Calculated properties

GeSe (germanium(II) selenide), substitutional Al on the Ge site ($\mathrm{Al_{Ge}}$) in a sheet, x_Al = 12.5%; HSE06 (remark: doubtful); net spin magnetisation per cell: 0.000 μ_B; largest atomic spin magnetic moment: 0.000 μ_B
CdBe4Se5 (I-4m2), (100) surface, 7.4 Å film; LAK (remark: doubtful: it includes the strain energy of another functional's geometry); surface energy σ: 0.4 J/m^2
InAlAsBi (Pm), neutral As interstitial, 32-atom cell, from the pure elements; MACE-MPA-0 (machine-learned potential); defect formation enthalpy ΔH$_{f}$: 0.8 eV
CdI2-type titanium(IV) telluride, 2D slab, 3-layer stack; LDA; calculated electronic band gap: 0.0 eV; vs observed: bulk TiTe2 (P-3m1): band gap = 0 eV (metallic, no gap)
PdSe2 (Pa-3), (010) surface, 9.4 Å film; optB86b-vdW (remark: doubtful: it includes the strain energy of another functional's geometry); surface energy σ: 0.5 J/m^2
Hg$_{2}$Cd$_{3}$Te$_{5}$ (I$\bar{4}$m2); Stillinger-Weber (force field); mean atomic volume: 34 Å³ per atom
Y$_{3}$ICl$_{2}$, 2D slab; r2SCAN; workfunction: 4.5 eV
MnP-type molybdenum monoarsenide (001) (Pnma), 9.7-Å-thick slab; PBE; surface energy σ: 1.9 J/m^2
KSbSe2 (P2/c); PBEsol; hole effective mass (harmonic mean over directions): 1.306 m₀
CaMgO$_{2}$ (R$\bar{3}$m); PBEsol; unit cell dimension a: 3.184 Å; c lattice constant: 15.61 Å
NiTiHf$_{2}$Si$_{4}$ (Pm); r2SCAN; density: 7.647 g/cm³; average nearest-neighbor distance: 2.431 Å; unit cell dimension a: 5.036 Å; b: 3.699 Å; c lattice constant: 6.826 Å; β (conventional cell): 100.4 degrees
InScN$_{2}$ (P3m1), neutral missing In atom ($\mathrm{v_{In}}$) (site 2 of 3), supercell size: 36 atoms; vdW-DF (remark: doubtful); net spin magnetisation per cell: 0.257 μ_B; largest atomic spin magnetic moment: 0.035 μ_B
B2 cobalt monoaluminide (110), 12.0-Å-thick slab; PBEsol; N(E) within ~0.2 eV of E$_{F}$: 0.506 states/eV per atom
PbSiCSn (Pmm2); rev-vdW-DF2; calculated electronic band gap: 0.0 eV
ZrSiC$_{2}$ (11$\bar{2}$0) (R3m), 8.2-Å-thick slab; PBE+rVV10L; conduction band minimum below the vacuum level: 3.0 eV
Al$_{2}$Au$_{2}$Pr (P4/nmm); PBEsol; unit cell dimension a: 4.370 Å; c lattice constant: 10.38 Å; density: 9.867 g/cm³; average nearest-neighbor distance: 2.685 Å; minimum interatomic distance: 2.479 Å
AlPdTiAs (Pmn2$_{1}$); PET-OMat-S (machine-learned potential); bulk modulus K: 105 GPa
2H-aluminum monophosphide (11$\bar{2}$0), 9.7-Å-thick slab; HSE06; VBM depth below vacuum: 6.3 eV
AuCu3-type In$_{3}$Sc (111) (Pm$\bar{3}$m), 10.3-Å-thick slab; revPBE; workfunction: 3.9 eV
Pt2STeSe2 (#156); LDA; N(E) within ~0.4 eV of E$_{F}$: 0.315 states/eV per atom
YCl3 (C2/m), sheet, 1 layer; LDA; hole effective mass (harmonic mean over directions): 1.510 m₀
InSb$_{3}$Se$_{3}$Te$_{3}$ (Pm), 2D slab, 2-layer stack; PBE+D3(BJ); calculated electronic band gap: 0.2 eV
marcasite-type iron diphosphide (010), 14.1-Å-thick slab; r2SCAN (remark: doubtful); conduction band minimum below the vacuum level: 5.2 eV
B1 cadmium(II) sulfide (001), 8.1-Å-thick slab; HSE06; VBM depth below vacuum: 5.6 eV; vs observed: CdS (P63mc): ionisation energy = 7.21 eV